Simulation summary

V4TlMn3O12 (Im-3) by PBE+U → maximum site-projected spin moment 4.450 Bohr magnetons
SnSiO4 (F-43m), in the unit cell of TiSiO4 by HSE06+D3(BJ) → computed bandgap energy 5.63 eV
GeSiO4 (P-421m), -1% biaxial strain in the (001) plane by DFT (PBEsol) → harmonic average of the effective mass of holes over crystal directions 1.234 m0, strain energy 2.712 meV atom⁻¹, average in-plane stress (σ_xx + σ_yy)/2 (tensile > 0) -4.657 GPa
ZrCo6Ge3Si3 (P-6m2), (0001) plane strained biaxially by +2.4% by DFT (PBEsol) → volume per atom 12.7 Å³/atom
VMo2N3 (P63/mmc) by DFT (r2SCAN) (remark: doubtful: it includes the strain energy of another functional's geometry) → E − E(P-6m2 ordering) -13.97 meV atom⁻¹
Sr2PbTiO6 (P4mm), -0.5% uniaxial deformation along [100] by DFT (PBE) → harmonic average of the effective mass of holes over crystal directions 1.532 m0
bismuth oxytelluride (R3m), under 8 GPa pressure by rev-vdW-DF2 → relative volume change -11.45 %
Sn3Ge3Si6N16 (P1) by DFT-LDA → computed E_g (direct) 2.654 eV
K2MnSe2O7 (P-421m) by DFT (r2SCAN) → computed E_g sampled on the k-grid (possibly larger than the full-zone gap, set to 0 when less than 0.1 eV) 1.75 eV
NiAgCuIn (Pmmm) by vdW-DF-cx (remark: without LO-TO splitting) → highest phonon wavenumber at q = 0 (without LO–TO splitting) 228 1/cm
TiNb3C2N2 (P-6m2) by DFT-LDA → electronic DOS in a window of about ±0.2 eV centered on the Fermi energy 0.436 states/eV per atom
silver sulphide (Cmcm), initial space group Cmcm by DFT (r2SCAN) → volume per atom 20.4 Å³/atom [observed: Ag2S (P21/c): volume 18.93 Å³/atom (diffraction)]